compound  space group  case  theory  remark  result  observed
PbSnO3 (lead metastannate)  #221  on the lattice of PbTiO3  MACE-MPA-0 (machine-learned potential)  -  longitudinal speed of sound in a polycrystal 6.255 km/s; transverse speed of sound in a polycrystal 3.271 km/s; elastic Debye temperature 468.7 K  -
Al3In2P2As3  #160  -  MACE-MPA-0 (machine-learned potential)  -  volume 24.5 Å³/atom  -
MoCr3N2  #44  -  MACE-MPA-0 (machine-learned potential)  -  energy of formation -0.28 eV/atom  -
HfZrO4 (HZO)  #11  +1.6% biaxial strain in the (001) plane  PET-OMat-S+D3(BJ) (machine-learned potential)  -  energy relative to the unstrained cell 4.826 meV/atom; mean in-plane stress, positive in tension 4.144 GPa  -
double perovskite AlSr2SbO6  -  at 15 GPa  PBE  doubtful  hole mass (harmonic mean over directions) 0.919 m_e  -
NiAs2O6  #162  -1% biaxial strain in the (0001) plane  PBE  -  volume 10.0 Å³/atom  -
Cu3Co5  #42  -1.5% biaxial strain in the (010) plane  revPBE  -  net moment 1.00 μB/atom  -
SiO2  P6222  -3% biaxial strain in the (0001) plane  Tersoff (force field)  -  volume 13.9 Å³/atom  unstrained SiO2 (P6222): volume = 13.23 Å³/atom (diffraction)